At the DFT (r2SCAN) level, Na2Hf2O5 (C2/m) (+1.5% uniaxial strain along [100], other dimensions held) shows a static dielectric constant κ of 10.

At the DFT (PBEsol) level, Zn2AlGa3O8 (R-3m, No. 166) shows a me* of 0.26 m0.

At the DFT (PBEsol) level, zinc blende cadmium monosulfide (+1% biaxial strain in the (110) plane, other dimensions held) shows an E(ε) − E(0) of 1.634 meV per atom and a mean in-plane stress σ∥ (positive = tensile) of 1.332 GPa.

According to DFT (r2SCAN), silicon(IV) sulfide (SiS2) (P3_221, No. 154) (at 1.5 GPa) has an a-axis length of 5.671 Å, a c-axis length of 6.753 Å, a crystallographic density Dx of 2.442 g/cm3, an average distance from each atom to its closest neighbor of 2.133 Å, a d_min(S–first shell) of 2.133 Å and a maximum first-shell S–neighbour separation r_max of 2.137 Å. When SiS2 (Ibam) at ambient pressure is measured, the density is 2 g/cm³.

At the PET-OMat-S (machine-learned potential) level, AuCu4Sn (F-43m, No. 216) shows an E_f of 0.0 eV per atom.

At the DFT (PBEsol) level, Pb3GeO6 (R-3) (remark: without LO-TO splitting) shows an ω_max(Γ) of 636 cm-1.

According to r2SCAN+SOC, NbHfTaC3 (Imm2) has a volume of 12 A^3/atom.

At the r2SCAN+SOC level, L10 iron platinum (at 12 GPa) shows a magnetic moment of 1.7 Bohr magnetons per atom. When FePt (P4/mmm) at ambient pressure is measured, the net moment is 1.7 μB/atom.

According to PET-OMAD-S (machine-learned potential), CdSbP (I2_12_12_1, No. 24) (remark: without LO-TO splitting) has an ω_max(Γ) of 329 cm-1.

According to DFT (r2SCAN), orthorhombic ruthenium diboride has a near-Fermi-level density of states (DOS, window half-width ≈ 0.2 eV) of 0.192 states/eV per atom, a direction-averaged ωp of 3.671 eV and a (ρλ)_avg over directions of 19.50 10⁻¹⁶ Ω m².

According to DFT (r2SCAN), BaSrAuSb (F-43m, No. 216) has a computed minimum direct band gap of 1.255 eV.

At the HISS level, CaSn3PbS5 (Imm2, No. 44) (remark: doubtful: it includes the strain energy of another functional's geometry) shows a CaPb4S5–CaSn4S5 mixing energy (Immm endmembers as reference) of -1.229 meV per atom.

According to EV93, RbCsTl2BrCl3 (Pm, No. 6) (remark: doubtful) has a harmonic mean of the directional hole effective masses of 1.488 m0.

At the DFT (r2SCAN) level, La2Y2O4TeSe (Amm2, No. 38) shows a me* of 5.08 m0.

At the DFT (PBEsol) level, Sc3AlO6 (P-3m1, No. 164) (remark: without LO-TO splitting) shows an ω_max(Γ) of 693 cm-1.

At the DFT (r2SCAN) level, ordered Ga0.5Al0.5P (R3m, No. 160) (+1.5% biaxial strain in the (0001) plane) (remark: without LO-TO splitting) shows an ω_max(Γ) of 429 cm-1.